Relaxed structures from a DFT study of Cr on C's site in Si2CN4 (Aea2)

They can include metastable forms and reference structures, such as a clean host or a free molecule. Learned potentials proposed many of the starting structures, and made any amorphous part.

A periodic cell (C11CrN48Si24, net moment 2 μB), relaxed in HSE06 with forces of up to 0.25 eV/Å left:
84
Lattice="10.9346 0 0 5.4673 -6.963 -7.2743 5.4673 6.963 -7.2743" pbc="T T T"
C 16.377 0.017 -14.323
Cr 10.387 -0.156 -13.511
N 19.765 -1.021 -12.23
C 19.211 0.056 -11.991
C 13.676 0.021 -11.873
N 13.856 -1.164 -11.838
N 13.492 1.206 -11.848
N 18.797 1.151 -11.807
Si 13.153 -4.16 -9.698
Si 7.676 -4.105 -9.712
Si 10.425 -2.827 -9.708
Si 15.876 -2.845 -9.693
Si 11.435 2.841 -9.72
Si 16.938 2.79 -9.721
Si 14.197 4.129 -9.697
Si 8.703 4.161 -9.707
N 10.771 -1.18 -9.506
C 10.918 0.011 -9.52
C 16.447 -0.038 -9.504
N 16.662 1.139 -9.525
N 11.052 1.203 -9.507
N 16.249 -1.217 -9.443
N 8.91 -3.174 -8.953
N 12.945 3.191 -8.967
N 15.68 3.66 -8.963
N 10.218 3.8 -8.955
N 11.642 -3.777 -8.946
N 17.096 -3.806 -8.941
N 14.367 -3.2 -8.944
N 7.497 3.188 -8.948
Si 11.469 -4.137 -7.274
Si 8.739 -2.825 -7.278
Si 14.187 -2.796 -7.282
Si 7.706 2.773 -7.284
Si 13.105 2.808 -7.301
Si 15.927 3.968 -7.292
Si 10.38 4.164 -7.282
Si 5.958 -4.11 -7.237
N 13.646 -1.213 -7.061
C 8.305 -0.007 -7.082
C 13.54 -0.021 -7.09
N 8.268 1.19 -7.105
N 13.408 1.168 -7.073
N 11.076 -5.76 -7.017
N 8.361 -1.201 -7.015
N 5.57 5.51 -6.991
N 10.752 5.793 -7.023
N 5.355 -5.595 -6.728
N 15.729 -2.987 -6.551
N 7.518 -3.787 -6.537
N 13.001 -3.822 -6.526
N 10.26 -3.158 -6.524
N 6.159 2.92 -6.534
N 11.615 3.218 -6.529
N 14.38 3.686 -6.544
N 8.867 3.811 -6.524
Si 7.658 -4.128 -4.861
Si 4.919 -2.787 -4.853
Si 10.387 -2.767 -4.851
Si 11.486 2.875 -4.852
Si 14.279 4.158 -4.907
Si 13.099 -4.119 -4.849
Si 6.031 2.749 -4.831
Si 8.726 4.166 -4.847
N 10.749 -1.129 -4.609
C 10.988 0.047 -4.614
N 11.237 1.222 -4.575
C 5.452 -0.01 -4.459
N 5.199 -1.177 -4.449
N 5.7 1.16 -4.393
N 6.148 -3.747 -4.112
N 11.607 -3.74 -4.106
N 3.419 -3.23 -4.101
N 8.876 -3.15 -4.11
N 7.527 3.185 -4.095
N 12.974 3.377 -4.094
N 4.809 3.75 -4.109
N 10.237 3.783 -4.1
C 2.723 0.024 -2.284
N 2.603 1.217 -2.312
N 2.856 -1.168 -2.234
C 8.242 -0.012 -2.176
N 8.049 1.172 -2.18
N 8.433 -1.195 -2.115

A periodic cell (C11CrN48Si24, charge -1, net moment 3 μB), relaxed in HSE06 with forces of up to 0.19 eV/Å left:
84
Lattice="10.9346 0 0 5.4673 -6.963 -7.2743 5.4673 6.963 -7.2743" pbc="T T T"
C 16.389 0.007 -14.346
Cr 10.558 -0.073 -13.475
N 19.506 -1.168 -12.064
C 13.694 0.047 -11.894
C 19.11 -0.033 -11.928
N 13.517 1.233 -11.886
N 13.884 -1.137 -11.836
N 18.781 1.109 -11.79
Si 13.165 -4.15 -9.707
Si 7.673 -4.124 -9.696
Si 10.432 -2.838 -9.732
Si 15.876 -2.822 -9.702
Si 11.442 2.843 -9.735
Si 16.927 2.808 -9.711
Si 8.704 4.142 -9.712
Si 14.201 4.126 -9.696
C 10.931 0.004 -9.566
N 10.788 -1.189 -9.548
N 16.213 -1.189 -9.468
C 16.419 -0.011 -9.496
N 11.066 1.195 -9.547
N 16.634 1.164 -9.48
N 8.926 -3.183 -8.961
N 7.496 3.183 -8.953
N 12.943 3.187 -8.964
N 15.671 3.672 -8.955
N 10.217 3.78 -8.953
N 11.655 -3.773 -8.95
N 17.113 -3.737 -8.945
N 14.371 -3.187 -8.946
Si 11.491 -4.147 -7.279
Si 8.779 -2.794 -7.291
Si 14.189 -2.796 -7.277
Si 7.686 2.796 -7.283
Si 13.098 2.796 -7.298
Si 15.935 4.017 -7.264
Si 10.374 4.155 -7.283
Si 5.973 -4.024 -7.235
N 8.478 -1.154 -7.071
N 13.568 -1.237 -7.074
C 8.376 0.037 -7.11
C 13.48 -0.043 -7.107
N 13.352 1.144 -7.096
N 8.306 1.231 -7.107
N 11.076 -5.768 -7.046
N 5.658 5.472 -6.981
N 10.77 5.783 -7.045
N 5.417 -5.448 -6.664
N 15.741 -2.881 -6.559
N 13.022 -3.852 -6.529
N 7.533 -3.676 -6.534
N 10.286 -3.169 -6.53
N 6.142 2.873 -6.543
N 11.6 3.202 -6.531
N 14.369 3.645 -6.541
N 8.857 3.831 -6.528
Si 7.655 -4.1 -4.881
Si 4.905 -2.775 -4.853
Si 10.403 -2.798 -4.85
Si 11.468 2.847 -4.853
Si 14.243 4.091 -4.902
Si 8.726 4.189 -4.853
Si 13.118 -4.184 -4.848
Si 6.036 2.744 -4.845
N 10.765 -1.161 -4.607
C 10.955 0.022 -4.618
N 11.15 1.206 -4.586
N 5.155 -1.167 -4.401
C 5.457 -0.011 -4.429
N 5.755 1.147 -4.375
N 11.62 -3.764 -4.107
N 6.161 -3.703 -4.112
N 3.419 -3.254 -4.102
N 8.888 -3.154 -4.109
N 7.526 3.21 -4.101
N 12.974 3.246 -4.097
N 4.792 3.707 -4.116
N 10.238 3.79 -4.107
N 2.87 -1.183 -2.239
N 8.388 -1.196 -2.155
C 2.711 0.005 -2.246
C 8.235 -0.007 -2.196
N 2.574 1.197 -2.234
N 8.07 1.182 -2.195

A periodic cell (C11CrN48Si24, charge +2), relaxed in DD-RSH-CAM:
84
Lattice="10.9346 0 0 5.4673 -6.963 -7.2743 5.4673 6.963 -7.2743" pbc="T T T"
C 16.374 0.033 -14.327
N 19.795 -0.93 -12.698
C 19.325 0.15 -12.252
N 13.843 -1.146 -11.881
N 18.925 1.195 -11.934
C 13.705 0.038 -11.835
N 13.568 1.225 -11.742
Si 7.688 -4.112 -9.715
Si 13.1 -4.079 -9.671
Si 15.872 -2.859 -9.67
Si 10.376 -2.756 -9.669
Si 16.99 2.734 -9.713
Si 11.452 2.872 -9.667
Si 8.712 4.176 -9.663
N 16.742 1.083 -9.559
Si 14.266 4.168 -9.597
N 10.636 -1.1 -9.482
C 16.476 -0.077 -9.496
C 10.908 0.064 -9.461
N 16.227 -1.237 -9.4
N 11.166 1.226 -9.413
N 17.087 -3.854 -8.926
N 11.613 -3.701 -8.909
N 14.375 -3.256 -8.9
N 8.888 -3.195 -8.906
N 7.52 3.17 -8.913
N 12.951 3.33 -8.909
N 15.723 3.587 -8.923
N 10.225 3.814 -8.917
Si 5.926 -4.225 -7.262
Si 7.749 2.73 -7.255
Si 13.1 2.792 -7.28
Si 15.934 3.816 -7.267
N 15.976 -5.914 -7.163
Si 11.418 -4.109 -7.24
Si 8.663 -2.876 -7.232
Si 14.192 -2.815 -7.25
N 13.406 1.15 -7.168
Si 10.389 4.183 -7.249
N 5.542 5.534 -7.167
N 11.127 -5.758 -7.065
C 13.645 -0.015 -7.121
N 8.179 1.113 -7.078
Cr 15.314 6.567 -7.144
N 8.228 -1.27 -6.955
N 13.883 -1.18 -7.044
C 8.204 -0.079 -7.038
N 10.721 5.821 -7
N 7.454 -3.914 -6.491
N 12.94 -3.735 -6.498
N 10.181 -3.192 -6.459
N 15.682 -3.248 -6.482
N 6.215 2.984 -6.467
N 11.643 3.253 -6.502
N 14.415 3.623 -6.521
N 8.897 3.76 -6.486
Si 14.28 4.193 -4.925
Si 7.67 -4.134 -4.776
Si 13.104 -4.044 -4.835
Si 4.933 -2.812 -4.825
Si 10.383 -2.729 -4.813
Si 6.011 2.77 -4.772
Si 11.49 2.899 -4.835
Si 8.727 4.175 -4.828
N 5.272 -1.172 -4.636
N 10.761 -1.095 -4.612
C 11.024 0.073 -4.624
N 11.291 1.236 -4.587
C 5.454 -0.001 -4.55
N 5.639 1.173 -4.409
N 6.152 -3.753 -4.062
N 11.611 -3.726 -4.074
N 3.424 -3.188 -4.064
N 7.508 3.214 -4.054
N 12.976 3.446 -4.078
N 4.792 3.827 -4.089
N 10.225 3.774 -4.068
N 8.858 -3.044 -4.023
N 2.598 1.212 -2.375
C 2.731 0.028 -2.299
N 2.863 -1.155 -2.195
N 7.942 1.148 -2.214
C 8.367 0.095 -1.962
N 8.878 -0.994 -1.572

A periodic cell (C11CrN48Si24, charge +2), relaxed in DD-RSH-CAM with forces of up to 0.13 eV/Å left:
84
Lattice="10.9346 0 0 5.4673 -6.963 -7.2743 5.4673 6.963 -7.2743" pbc="T T T"
Cr 20.522 -0.093 -14.391
C 16.403 0.014 -14.335
N 19.524 -1.092 -12.446
C 19.188 0.028 -12.08
N 13.835 -1.143 -11.886
C 13.684 0.04 -11.891
N 13.522 1.224 -11.864
N 18.933 1.163 -11.88
Si 7.706 -4.106 -9.699
Si 13.147 -4.122 -9.68
Si 10.43 -2.789 -9.688
Si 15.868 -2.807 -9.693
Si 11.448 2.843 -9.692
Si 16.995 2.76 -9.714
Si 8.722 4.175 -9.67
Si 14.233 4.136 -9.628
N 10.722 -1.144 -9.496
C 10.93 0.031 -9.499
C 16.442 -0.031 -9.489
N 16.749 1.117 -9.526
N 11.125 1.205 -9.474
N 16.145 -1.18 -9.412
N 11.659 -3.737 -8.92
N 17.135 -3.707 -8.932
N 14.401 -3.259 -8.904
N 8.941 -3.204 -8.92
N 7.518 3.199 -8.91
N 12.948 3.246 -8.927
N 15.712 3.591 -8.924
N 10.231 3.795 -8.926
Si 11.48 -4.139 -7.252
Si 6.039 -3.95 -7.264
Si 8.782 -2.821 -7.254
Si 14.194 -2.81 -7.261
Si 7.759 2.754 -7.261
Si 13.074 2.764 -7.283
Si 15.896 3.737 -7.259
Si 10.393 4.172 -7.256
N 11.177 -5.781 -7.052
N 16.265 -5.611 -7.124
N 13.772 -1.212 -7.058
C 8.309 -0.027 -7.076
C 13.567 -0.042 -7.113
N 13.346 1.124 -7.131
N 8.238 1.16 -7.099
N 16.185 5.485 -7.075
N 8.386 -1.213 -7.01
N 10.731 5.806 -7.027
N 7.535 -3.766 -6.49
N 13.012 -3.811 -6.506
N 10.269 -3.193 -6.475
N 15.71 -3.119 -6.483
N 6.228 2.977 -6.474
N 11.629 3.238 -6.499
N 14.396 3.561 -6.504
N 8.894 3.791 -6.496
Si 14.249 4.133 -4.894
Si 7.694 -4.105 -4.801
Si 13.135 -4.106 -4.828
Si 4.936 -2.785 -4.799
Si 10.418 -2.757 -4.816
Si 6.037 2.769 -4.776
Si 11.479 2.869 -4.831
Si 8.738 4.184 -4.834
N 10.772 -1.124 -4.593
C 10.993 0.049 -4.61
N 11.213 1.221 -4.573
N 5.266 -1.163 -4.539
C 5.47 0.006 -4.503
N 5.677 1.176 -4.404
N 6.17 -3.746 -4.084
N 11.642 -3.739 -4.08
N 3.434 -3.201 -4.064
N 7.535 3.209 -4.06
N 12.978 3.335 -4.071
N 4.806 3.796 -4.099
N 10.239 3.791 -4.079
N 8.895 -3.098 -4.044
N 2.879 -1.154 -2.194
C 2.712 0.026 -2.239
N 8.003 1.138 -2.211
N 2.526 1.206 -2.241
C 8.283 -0.006 -2.11
N 8.652 -1.138 -1.813

A periodic cell (C11CrN48Si24, charge +1, net moment 1 μB), relaxed in DD-RSH-CAM with forces of up to 0.12 eV/Å left:
84
Lattice="10.9346 0 0 5.4673 -6.963 -7.2743 5.4673 6.963 -7.2743" pbc="T T T"
C 16.374 0.027 -14.331
N 19.66 -1.028 -12.497
C 19.246 0.071 -12.133
N 13.831 -1.141 -11.882
C 13.68 0.043 -11.867
N 18.907 1.172 -11.887
N 13.534 1.229 -11.802
Si 7.688 -4.098 -9.7
Si 13.126 -4.125 -9.673
Si 10.406 -2.779 -9.683
Si 15.867 -2.843 -9.674
Si 16.976 2.74 -9.713
Si 11.44 2.864 -9.682
Si 8.698 4.176 -9.663
N 16.768 1.084 -9.563
Si 14.241 4.154 -9.619
N 10.681 -1.125 -9.49
C 16.458 -0.062 -9.507
C 10.915 0.047 -9.487
N 11.137 1.217 -9.454
N 16.162 -1.211 -9.416
N 17.116 -3.762 -8.924
N 11.637 -3.724 -8.915
N 14.381 -3.263 -8.902
N 8.918 -3.194 -8.914
N 7.502 3.185 -8.909
N 12.93 3.3 -8.919
N 15.683 3.536 -8.928
N 10.21 3.801 -8.918
Si 5.945 -4.106 -7.25
Si 14.193 -2.812 -7.251
Si 7.734 2.741 -7.254
Si 13.085 2.792 -7.282
Si 15.924 3.781 -7.265
Si 10.377 4.177 -7.251
Si 11.448 -4.12 -7.246
Si 8.709 -2.847 -7.243
N 13.334 1.138 -7.172
N 5.554 5.404 -7.194
Cr 15.361 6.686 -7.157
N 11.126 -5.764 -7.06
N 16.125 -5.641 -7.139
N 13.778 -1.196 -7.07
C 8.285 -0.04 -7.074
C 13.565 -0.027 -7.136
N 8.264 1.151 -7.112
N 8.317 -1.228 -6.994
N 10.712 5.816 -7.012
N 7.482 -3.812 -6.492
N 12.971 -3.775 -6.497
N 10.22 -3.187 -6.472
N 15.706 -3.097 -6.479
N 6.196 2.894 -6.464
N 11.625 3.249 -6.498
N 14.402 3.581 -6.504
N 8.879 3.781 -6.487
Si 14.257 4.175 -4.909
Si 7.668 -4.111 -4.804
Si 13.118 -4.096 -4.829
Si 4.923 -2.785 -4.808
Si 10.393 -2.75 -4.816
Si 6.013 2.752 -4.765
Si 11.484 2.888 -4.83
Si 8.72 4.18 -4.825
N 10.759 -1.111 -4.614
C 11.002 0.06 -4.623
N 11.25 1.227 -4.584
N 5.255 -1.164 -4.508
C 5.45 0.005 -4.452
N 5.648 1.176 -4.326
N 6.149 -3.745 -4.074
N 11.621 -3.735 -4.077
N 3.418 -3.195 -4.058
N 7.514 3.206 -4.056
N 12.969 3.397 -4.069
N 4.794 3.803 -4.094
N 10.223 3.78 -4.072
N 8.868 -3.075 -4.043
C 2.714 0.032 -2.27
N 2.565 1.215 -2.323
N 2.863 -1.151 -2.194
N 7.96 1.123 -2.235
C 8.329 0.017 -2.08
N 8.784 -1.094 -1.776

A periodic cell (C11CrN48Si24, net moment 2 μB), relaxed in DD-RSH-CAM with forces of up to 0.14 eV/Å left:
84
Lattice="10.9346 0 0 5.4673 -6.963 -7.2743 5.4673 6.963 -7.2743" pbc="T T T"
C 16.385 0.015 -14.347
Cr 10.485 -0.132 -13.412
N 19.741 -1.026 -12.223
C 19.206 0.057 -12.011
N 13.881 -1.153 -11.873
C 13.676 0.022 -11.903
N 13.456 1.195 -11.887
N 18.804 1.152 -11.847
Si 13.158 -4.165 -9.693
Si 7.678 -4.105 -9.698
Si 10.432 -2.826 -9.706
Si 15.878 -2.838 -9.686
Si 11.433 2.845 -9.713
Si 16.936 2.783 -9.715
Si 14.197 4.121 -9.69
Si 8.7 4.164 -9.692
N 16.688 1.127 -9.551
N 10.748 -1.17 -9.531
N 16.213 -1.201 -9.473
C 10.921 0.012 -9.538
C 16.443 -0.036 -9.527
N 11.082 1.193 -9.532
N 11.658 -3.758 -8.934
N 17.114 -3.755 -8.92
N 8.93 -3.196 -8.942
N 14.379 -3.222 -8.933
N 7.485 3.204 -8.937
N 12.93 3.216 -8.949
N 15.661 3.612 -8.946
N 10.205 3.777 -8.938
Si 11.476 -4.138 -7.268
Si 8.755 -2.821 -7.275
Si 14.187 -2.791 -7.281
Si 7.704 2.771 -7.281
Si 13.09 2.801 -7.292
Si 15.907 3.916 -7.278
Si 10.376 4.163 -7.273
Si 5.965 -4.06 -7.222
N 8.416 -1.188 -7.055
N 13.667 -1.202 -7.101
C 8.322 -0.004 -7.113
C 13.529 -0.022 -7.123
N 8.248 1.183 -7.135
N 13.365 1.155 -7.11
N 10.728 5.802 -7.051
N 11.115 -5.774 -7.047
N 5.48 5.457 -6.927
N 5.391 -5.523 -6.667
N 12.996 -3.794 -6.514
N 7.513 -3.733 -6.521
N 10.257 -3.185 -6.51
N 15.714 -2.98 -6.529
N 6.17 2.918 -6.52
N 11.615 3.232 -6.513
N 14.373 3.64 -6.522
N 8.872 3.79 -6.51
Si 7.653 -4.122 -4.859
Si 14.27 4.151 -4.899
Si 13.105 -4.115 -4.844
Si 4.913 -2.776 -4.835
Si 10.391 -2.777 -4.845
Si 6.032 2.75 -4.821
Si 11.483 2.865 -4.843
Si 8.73 4.165 -4.841
N 10.727 -1.129 -4.635
C 10.979 0.038 -4.638
N 11.238 1.204 -4.606
N 5.18 -1.16 -4.463
C 5.454 -0.005 -4.472
N 5.723 1.152 -4.411
N 6.156 -3.718 -4.095
N 11.62 -3.729 -4.091
N 3.42 -3.231 -4.083
N 8.889 -3.179 -4.096
N 7.521 3.204 -4.083
N 12.969 3.365 -4.078
N 4.798 3.736 -4.1
N 10.233 3.765 -4.084
C 2.71 0.024 -2.277
N 2.559 1.207 -2.296
N 2.872 -1.158 -2.236
C 8.252 -0.016 -2.198
N 8.036 1.157 -2.202
N 8.467 -1.189 -2.146

A periodic cell (C11CrN48Si24, charge -1, net moment 3 μB), relaxed in DD-RSH-CAM:
84
Lattice="10.9346 0 0 5.4673 -6.963 -7.2743 5.4673 6.963 -7.2743" pbc="T T T"
C 16.396 0.005 -14.362
Cr 10.559 -0.071 -13.527
N 19.495 -1.17 -12.049
N 13.894 -1.129 -11.863
C 13.688 0.046 -11.922
C 19.122 -0.032 -11.947
N 18.818 1.113 -11.853
N 13.487 1.22 -11.927
Si 13.167 -4.157 -9.694
Si 7.668 -4.123 -9.678
Si 10.432 -2.838 -9.719
Si 15.872 -2.818 -9.691
Si 11.437 2.845 -9.722
Si 16.932 2.798 -9.702
Si 14.203 4.117 -9.682
Si 8.699 4.151 -9.698
N 10.765 -1.179 -9.565
C 10.934 0.003 -9.575
N 11.097 1.185 -9.562
N 16.158 -1.173 -9.488
C 16.421 -0.014 -9.517
N 16.693 1.142 -9.512
N 11.662 -3.761 -8.934
N 17.124 -3.694 -8.924
N 8.936 -3.202 -8.943
N 14.38 -3.211 -8.928
N 7.485 3.207 -8.935
N 12.927 3.212 -8.944
N 15.656 3.619 -8.938
N 10.203 3.762 -8.935
Si 11.49 -4.147 -7.269
Si 8.78 -2.791 -7.28
Si 14.183 -2.785 -7.271
Si 7.688 2.795 -7.273
Si 13.096 2.802 -7.286
Si 15.93 3.986 -7.255
Si 10.376 4.153 -7.271
Si 5.97 -3.996 -7.219
N 11.115 -5.782 -7.061
N 13.579 -1.216 -7.122
N 8.502 -1.145 -7.095
C 8.382 0.037 -7.139
C 13.484 -0.031 -7.136
N 13.353 1.149 -7.116
N 8.294 1.222 -7.15
N 10.747 5.791 -7.07
N 5.63 5.445 -7.013
N 5.442 -5.429 -6.682
N 13.006 -3.815 -6.511
N 7.523 -3.636 -6.511
N 10.273 -3.194 -6.511
N 15.72 -2.882 -6.535
N 6.155 2.878 -6.52
N 11.608 3.217 -6.51
N 14.37 3.629 -6.515
N 8.868 3.809 -6.509
Si 7.649 -4.098 -4.873
Si 14.24 4.085 -4.882
Si 13.124 -4.173 -4.841
Si 4.901 -2.764 -4.837
Si 10.402 -2.807 -4.839
Si 6.041 2.742 -4.828
Si 11.464 2.839 -4.839
Si 8.726 4.187 -4.841
N 10.744 -1.16 -4.629
C 10.948 0.015 -4.638
N 11.155 1.189 -4.614
N 5.132 -1.147 -4.416
C 5.46 -0.006 -4.436
N 5.786 1.137 -4.382
N 11.629 -3.757 -4.092
N 6.161 -3.686 -4.094
N 3.421 -3.253 -4.083
N 8.896 -3.183 -4.089
N 7.52 3.226 -4.079
N 12.966 3.244 -4.077
N 4.788 3.694 -4.098
N 10.231 3.773 -4.088
N 2.892 -1.168 -2.248
N 8.43 -1.191 -2.171
C 2.701 0.009 -2.24
C 8.245 -0.013 -2.213
N 2.532 1.19 -2.217
N 8.052 1.165 -2.218

A periodic cell (C11CrN48Si24, charge -3, net moment 1 μB), relaxed in DD-RSH-CAM with forces of up to 0.18 eV/Å left:
84
Lattice="10.9346 0 0 5.4673 -6.963 -7.2743 5.4673 6.963 -7.2743" pbc="T T T"
Cr 12.022 -0.043 -14.299
C 16.404 -0.012 -14.345
C 13.42 0.021 -12.362
N 19.319 -1.176 -11.916
N 13.829 -1.094 -11.896
C 19.145 0.003 -11.928
N 13.531 1.21 -11.896
N 18.946 1.18 -11.881
Si 7.653 -4.181 -9.661
Si 13.144 -4.144 -9.695
Si 10.403 -2.831 -9.704
Si 15.841 -2.788 -9.703
Si 11.425 2.834 -9.706
Si 16.922 2.818 -9.691
Si 14.189 4.123 -9.684
Si 8.673 4.261 -9.643
N 10.773 -1.183 -9.523
N 16.076 -1.135 -9.456
C 10.939 -0.002 -9.532
C 16.367 0.014 -9.513
N 11.092 1.18 -9.483
N 16.677 1.161 -9.515
N 11.64 -3.762 -8.924
N 17.108 -3.627 -8.94
N 8.911 -3.187 -8.939
N 14.356 -3.206 -8.918
N 7.47 3.21 -8.925
N 12.918 3.228 -8.928
N 15.646 3.654 -8.922
N 10.195 3.758 -8.929
Si 11.481 -4.159 -7.258
Si 5.977 -4.041 -7.254
Si 8.769 -2.797 -7.275
Si 14.181 -2.795 -7.259
Si 7.646 2.807 -7.264
Si 13.088 2.834 -7.264
Si 10.347 4.143 -7.268
Si 15.914 4.042 -7.235
N 11.159 -5.803 -7.057
N 13.675 -1.182 -7.103
N 8.628 -1.126 -7.091
C 8.372 0.034 -7.127
C 13.542 0 -7.111
N 8.153 1.199 -7.127
N 13.387 1.18 -7.08
N 5.584 -5.583 -6.977
N 5.654 5.467 -6.959
N 10.739 5.778 -7.045
N 12.979 -3.772 -6.494
N 7.491 -3.581 -6.493
N 10.255 -3.228 -6.496
N 15.692 -3.001 -6.504
N 6.108 2.89 -6.508
N 11.586 3.214 -6.499
N 14.343 3.708 -6.502
N 8.852 3.777 -6.507
Si 7.652 -4.166 -4.872
Si 8.664 4.268 -4.85
Si 13.144 -4.135 -4.819
Si 4.905 -2.781 -4.816
Si 10.383 -2.821 -4.83
Si 5.998 2.769 -4.814
Si 11.43 2.852 -4.82
Si 14.189 4.129 -4.849
N 10.748 -1.168 -4.64
C 10.918 0.013 -4.644
N 11.076 1.195 -4.627
N 5.27 -1.162 -4.511
C 5.467 0.006 -4.459
N 5.688 1.172 -4.359
N 11.625 -3.753 -4.084
N 6.142 -3.732 -4.084
N 3.401 -3.167 -4.052
N 8.877 -3.172 -4.083
N 7.491 3.224 -4.076
N 12.939 3.222 -4.075
N 4.755 3.737 -4.09
N 10.191 3.8 -4.096
N 8.411 -1.18 -2.179
C 8.226 -0.003 -2.205
N 2.562 1.19 -2.212
N 8.023 1.174 -2.211
N 2.948 -1.104 -2.129
C 2.444 0.006 -1.764

A periodic cell (C11CrN48Si24, charge -1, net moment 3 μB), relaxed in DD-RSH-CAM with forces of up to 0.13 eV/Å left:
84
Lattice="10.9346 0 0 5.4673 -6.963 -7.2743 5.4673 6.963 -7.2743" pbc="T T T"
C 16.373 0.009 -14.359
Cr 10.268 -0.137 -13.246
C 19.423 0.155 -12.168
N 19.69 -1.095 -12.109
N 13.87 -1.142 -11.868
C 13.671 0.034 -11.923
N 13.469 1.209 -11.928
N 18.645 1.058 -11.768
Si 7.683 -4.108 -9.699
Si 13.168 -4.149 -9.682
Si 10.437 -2.84 -9.711
Si 15.879 -2.803 -9.688
Si 11.437 2.831 -9.706
Si 16.92 2.809 -9.695
Si 8.693 4.143 -9.694
Si 14.187 4.131 -9.678
N 10.787 -1.188 -9.531
N 16.179 -1.162 -9.478
C 10.935 -0.005 -9.548
C 16.39 0.009 -9.486
N 11.086 1.179 -9.542
N 16.583 1.18 -9.433
N 11.666 -3.757 -8.924
N 17.139 -3.687 -8.929
N 8.943 -3.206 -8.935
N 14.386 -3.206 -8.92
N 7.476 3.208 -8.919
N 12.934 3.201 -8.936
N 15.666 3.692 -8.935
N 10.204 3.762 -8.931
Si 11.482 -4.15 -7.26
Si 8.784 -2.796 -7.276
Si 14.178 -2.823 -7.253
Si 7.682 2.801 -7.262
Si 13.09 2.792 -7.271
Si 15.891 3.99 -7.253
Si 10.376 4.158 -7.267
Si 5.993 -4.025 -7.242
N 11.061 -5.774 -7.082
N 8.487 -1.152 -7.094
N 13.682 -1.22 -7.069
C 8.334 0.026 -7.114
C 13.521 -0.042 -7.104
N 13.332 1.132 -7.103
N 8.205 1.207 -7.094
N 10.741 5.792 -7.06
N 5.565 5.493 -6.901
N 5.412 -5.503 -6.824
N 12.993 -3.83 -6.497
N 7.528 -3.665 -6.511
N 10.273 -3.183 -6.499
N 15.709 -3.019 -6.505
N 6.155 2.963 -6.502
N 11.602 3.217 -6.506
N 14.358 3.638 -6.511
N 8.871 3.8 -6.502
Si 7.656 -4.106 -4.861
Si 14.249 4.177 -4.879
Si 13.106 -4.242 -4.817
Si 4.89 -2.802 -4.814
Si 10.404 -2.791 -4.828
Si 6.028 2.748 -4.814
Si 11.477 2.86 -4.831
Si 8.726 4.177 -4.834
N 10.725 -1.137 -4.62
C 10.948 0.035 -4.628
N 11.172 1.207 -4.599
N 5.141 -1.171 -4.46
C 5.461 -0.026 -4.489
N 5.782 1.119 -4.455
N 6.159 -3.72 -4.087
N 11.619 -3.736 -4.074
N 3.411 -3.274 -4.069
N 8.888 -3.174 -4.084
N 7.519 3.214 -4.072
N 12.974 3.292 -4.082
N 4.784 3.688 -4.083
N 10.23 3.78 -4.082
N 2.884 -1.168 -2.25
C 2.706 0.012 -2.26
N 8.403 -1.185 -2.152
C 8.224 -0.007 -2.197
N 2.539 1.196 -2.248
N 8.037 1.17 -2.205

A periodic cell (C11CrN48Si24, charge -1, net moment 3 μB), relaxed in DD-RSH-CAM with forces of up to 0.29 eV/Å left:
84
Lattice="10.9346 0 0 5.4673 -6.963 -7.2743 5.4673 6.963 -7.2743" pbc="T T T"
C 16.382 0.008 -14.353
Cr 10.482 -0.08 -13.415
N 19.614 -1.111 -12.149
C 19.146 -0.011 -11.971
N 13.884 -1.133 -11.86
C 13.685 0.044 -11.908
N 13.497 1.221 -11.895
N 18.77 1.106 -11.821
Si 13.158 -4.156 -9.687
Si 7.665 -4.113 -9.678
Si 10.427 -2.838 -9.71
Si 15.871 -2.821 -9.681
Si 11.433 2.844 -9.712
Si 16.919 2.807 -9.69
Si 14.193 4.122 -9.676
Si 8.697 4.153 -9.69
N 10.754 -1.178 -9.557
C 10.922 0.004 -9.562
N 16.178 -1.176 -9.489
C 16.415 -0.011 -9.509
N 11.081 1.186 -9.55
N 16.66 1.151 -9.497
N 11.657 -3.755 -8.923
N 17.117 -3.711 -8.916
N 8.932 -3.203 -8.933
N 14.374 -3.21 -8.923
N 7.48 3.208 -8.931
N 12.924 3.207 -8.936
N 15.652 3.644 -8.932
N 10.202 3.767 -8.927
Si 11.485 -4.146 -7.259
Si 8.773 -2.796 -7.269
Si 14.185 -2.797 -7.263
Si 7.675 2.795 -7.267
Si 13.084 2.794 -7.278
Si 10.365 4.156 -7.263
Si 5.965 -4.04 -7.21
Si 15.917 4.006 -7.246
N 11.107 -5.78 -7.059
N 13.608 -1.221 -7.099
N 8.512 -1.147 -7.095
C 8.368 0.032 -7.127
C 13.478 -0.04 -7.122
N 13.309 1.136 -7.112
N 8.256 1.215 -7.126
N 10.729 5.795 -7.055
N 5.598 5.466 -6.946
N 5.473 -5.478 -6.669
N 13.004 -3.822 -6.501
N 7.517 -3.648 -6.505
N 10.269 -3.192 -6.502
N 15.718 -2.916 -6.526
N 6.145 2.892 -6.515
N 11.6 3.226 -6.501
N 14.359 3.615 -6.508
N 8.86 3.803 -6.501
Si 7.646 -4.104 -4.865
Si 14.249 4.104 -4.888
Si 13.108 -4.165 -4.828
Si 4.903 -2.777 -4.83
Si 10.395 -2.796 -4.831
Si 6.028 2.743 -4.825
Si 11.463 2.854 -4.831
Si 8.717 4.185 -4.834
N 10.738 -1.146 -4.624
C 10.959 0.026 -4.628
N 11.184 1.198 -4.599
N 5.153 -1.162 -4.415
C 5.451 -0.012 -4.441
N 5.747 1.139 -4.393
N 6.159 -3.696 -4.083
N 11.621 -3.744 -4.079
N 3.418 -3.26 -4.074
N 8.889 -3.175 -4.084
N 7.511 3.219 -4.075
N 12.957 3.303 -4.068
N 4.781 3.698 -4.087
N 10.22 3.772 -4.078
C 2.702 0.014 -2.26
N 2.537 1.196 -2.263
N 2.889 -1.164 -2.25
N 8.409 -1.189 -2.166
C 8.228 -0.011 -2.203
N 8.035 1.167 -2.205
